PBEsol run on trigonal Sc₂InGaN₄ in P3m1, trigonal, +0.8% uniaxial strain along [0001] finished: V/N = 13.8 Å3/atom
r2SCAN run on tetragonal BaCaIn₂Al₂Te₈ in P422, tetragonal, -1% biaxial strain in the (001) plane finished: strain energy E_s = 1.169 meV/atom, average in-plane normal stress (+ tensile, − compressive) = -0.528 GPa
PBEsol run on rhombohedral ordered Mg₀.₈Cd₀.₂S in R3m, rhombohedral (remark: without LO-TO splitting) finished: highest phonon wavenumber at q = 0 (without LO–TO splitting) = 402 cm^-1
PBEsol run on tetragonal copper zinc silicon selenide in I4̄2m, tetragonal finished: calculated lowest direct bandgap = 0.376 eV [experiment: Cu2ZnSiSe4 (wurtz-stannite, Pmn21): smallest direct gap 2.35 eV (300 K)]
SevenNet-0 (machine-learned potential) run on Co2Ni3Ru3 in Immm finished: isotropic aggregate V_S = 2.246 km/s, Debye temperature from elastic wave velocities = 330.9 K
PET-OMAD-S (machine-learned potential) run on orthorhombic Bi₂GeO₅ in Cmc2₁, orthorhombic finished: V/N = 14.4 Å3/atom [experiment: volume 14.46 Å³/atom (diffraction)]
HSE06 run on rhombohedral Ca₃W₂O₉ in R3̄m, rhombohedral finished: calculated bandgap energy = 3.83 eV
HSEsol run on BaCuGaGe2 in I-4m2, on the lattice of BaAgGaGe2 finished: mean density of states in a window of roughly ±0.2 eV centred on E_F = 0.249 states/eV per atom
r2SCAN run on PbLaNaSeTe2 in Cmcm finished: lowest Γ-point phonon frequency excluding acoustic modes (imaginary reported as negative) = -43.11 cm^-1
GAM run on rhombohedral PtSn₃S₈ in R3̄m, rhombohedral finished: hole conductivity effective mass (directional harmonic mean) = 1.567 m₀
rev-vdW-DF2 run on tetragonal NbWAl in I4mm, tetragonal finished: mean density of states in a window of roughly ±0.2 eV centred on E_F = 0.476 states/eV per atom, average Fermi velocity = 3.991 10⁵ m/s
LDA run on InS3 in P1 finished: hole conductivity effective mass (directional harmonic mean) = 1.101 m₀, Γ-point frequency of the computational cell's topmost phonon branch = 440.8 cm^-1
PET-OMAD-S+D3(BJ) (machine-learned potential) run on orthorhombic Ga₆P₂As₃Sb in Pmm2, orthorhombic finished: V/N = 21.9 Å3/atom
PBEsol run on cubic iron in Fm3̄m, cubic, at 5 GPa (remark: doubtful) finished: mean density of states in a window of roughly ±0.2 eV centred on E_F = 1.564 states/eV per atom, average Fermi velocity = 3.845 10⁵ m/s, modulus of rigidity (Hill average) = 204.6 GPa, E_Hill = 512.0 GPa, elastic stiffness c11 = 504.5 GPa, elastic stiffness c12 = 262.6 GPa [experiment: Fe (Im-3m) at ambient pressure: Young's modulus 207 GPa (annealed); Fe (α bcc, Im-3m) at ambient pressure: shear modulus 82 GPa]
MS1 run on tetragonal SrScPd₂Al in I4̄m2, tetragonal finished: enthalpy of formation = -0.73 eV atom⁻¹
HISS+SOC run on tetragonal Ta₃In in P4/mmm, tetragonal, -2.4% biaxial strain in the (100) plane finished: V/N = 18.1 Å3/atom